Computed values

N₃NbTa₅ in Cm by MACE-MPA-0 (machine-learned potential) (remark: without LO-TO splitting) -> highest Γ-point phonon frequency 576 1/cm
cubic lead zirconate in Pm3̄m by MACE-MPA-0 (machine-learned potential) -> K_0 160 GPa; vs observed: PbZrO3 (Pbam): bulk modulus 102 GPa
O₆PbSr₂Ti in Fm3̄m by r²SCAN (remark: doubtful) -> directional harmonic mean hole mass ⟨1/m_h*⟩⁻¹ 1.176 m_e
Ti2MnFe in P4/mmm by LDA -> ΔH_f -0.45 eV atom⁻¹
ordered Ge₀.₂₅Si₀.₇₅ in P3m1 by GGA-PBEsol -> K_0 88 GPa
NbO₂ (niobium dioxide) in Pbca by GGA-PBE -> a 5.013 angstrom, unit cell dimension b 5.316 angstrom, lattice parameter c 9.868 angstrom, ρ_calc 6.310 g/cm3, average nearest-neighbor distance 2.065 angstrom, distance from oxygen to the closest atom in its first coordination shell 2.036 angstrom; vs observed: NbO2 (I41/a): density 5.9 g/cm³ (single crystal, 293 K)
InAlPSb in R3m, at 3 GPa by GGA-PBEsol -> arithmetic mean of the Voigt and Reuss shear moduli 29.43 GPa, Hill Young's modulus E_H 77.73 GPa, second-order elastic constant C11 119.0 GPa, second-order elastic constant C12 52.09 GPa, second-order elastic constant C13 45.10 GPa
As₂Br₂ClI₃, 2D form by GGA-PBE -> ΔH_f -0.47 eV atom⁻¹
Br₃Cl₃K₂Nb in R3m by MACE-MPA-0 (machine-learned potential) -> ΔH_f -1.59 eV atom⁻¹
Zr3Mn8Si in P3m1, +1.2% uniaxial strain along [0001] by GGA-PBEsol -> magnetic moment 0.04 μ_B/atom
K2NaCl3 in I4/mmm, -2% biaxial strain in the (001) plane by vdW-DF-cx -> directional harmonic mean hole mass ⟨1/m_h*⟩⁻¹ 1.753 m_e, E_strained − E_unstrained 3.883 meV/atom, average in-plane stress (tensile positive) -1.154 GPa
TaSi in P63/mmc, at 3 GPa by optB88-vdW -> average volume per atom 20.5 Å³/atom
CaO₇Sr₂Ti₂ in I4mm, (100) in-plane biaxial strain of +0.75% by revPBE -> average electron effective mass 0.62 m_e
HfMoO₅ in Pm, under an applied pressure of 2.5 GPa by r²SCAN -> average volume per atom 12.8 Å³/atom
Ni₂O₅Pr₂ in Pbam by PBE+U -> average volume per atom 12.7 Å³/atom
Nb₃S₈V₃ in Pm, (100) in-plane biaxial strain of +1.2% by MACE-MPA-0 (machine-learned potential) -> average volume per atom 18.5 Å³/atom
Ga6P2As3Sb in Cm by PBE0@PBE -> theoretical lowest direct band-gap energy E_dir 1.519 eV
N₃Sc₂Y in P4/mmm by LDA -> ΔH_f -2.18 eV atom⁻¹
oldhamite (calcium sulfide), +1% [001] uniaxial strain by B3LYP -> theoretical band gap 3.95 eV; vs observed: unstrained CaS (NaCl type, Fm-3m): band gap 4.43 eV (single crystal, 2 K, indirect, X conduction band to Gamma valence band)
RbCa₂Nb₃O₁₀ (rubidium calcium niobate) in P4/mmm by GGA-PBE -> a 3.936 angstrom, lattice parameter c 15.24 angstrom, ρ_calc 4.250 g/cm3, average nearest-neighbor distance 2.076 angstrom; vs observed: a = 3.859, c = 14.911 Å (298 K, diffraction)
C₈Hf₃Si₅ in P4̄ by r²SCAN -> ΔH_f -0.20 eV atom⁻¹
AsMgO₆V in Cm by PBE0 -> theoretical lowest direct band-gap energy E_dir 4.652 eV
BiBr₄Li, 2D form, strained +0.5% along both in-plane axes by GLLB-SC (remark: doubtful) -> directional harmonic mean hole mass ⟨1/m_h*⟩⁻¹ 1.084 m_e
WMoS4 in P-6m2, -2% uniaxial strain along [11-20] by PET-OMAD-S+D3(BJ) (machine-learned potential) -> lowest optical phonon frequency at Γ (imaginary shown as negative) 35.16 1/cm